Within PBEsol, the In_Sn defect in a sheet of SnO (tin monoxide) (12.5% In) is found to have an electron work function of 4.7 eV.
When BN (hexagonal layered, P63/mmc) is measured, the smallest direct gap is 6.36 eV (film, 300 K, photocurrent excitation spectroscopy). The (110) surface plane of cubic boron nitride (16.7 Å film) was studied in HSE06@PBE, where its theoretical direct band gap equals 4.570 eV.